DFT results

Q: What does GGA-PBEsol give for La2Al2S in No. 12?
A: The volume per atom is 24.6 Å³/atom.

Q: What does r2SCAN+rVV10 give for TiPtCu4 in No. 216?
A: The volume per atom is 12.6 Å³/atom.

Task: estimate the HSE result for Pb3SnS4 in No. 166.
Answer: volume per atom 26.1 Å³/atom

Measurements on unstrained Cu2ZnGeSe4 (I-42m) find a volume of 21.73 Å³/atom (diffraction).
Q: What does DFT-LDA give for stannite Cu2ZnGeSe4 in I-42m (+1% biaxial strain in the (001) plane)?
A: The volume per atom is 20.9 Å³/atom.

Task: estimate the revTPSS result for SrNiSeO6 in No. 149 (under an applied pressure of 6 GPa).
Answer: volume per atom 11.9 Å³/atom

Task: estimate the HSE result for CaMnRhP2 in No. 119 (+0.5% uniaxial strain parallel to [100]).
Answer: volume per atom 15.1 Å³/atom

Task: estimate the HSE result for Sb3Se2 in No. 166.
Answer: volume per atom 27.8 Å³/atom

Q: What does r2SCAN+SOC give for RuPb2 in I4/mcm?
A: The volume per atom is 21.7 Å³/atom.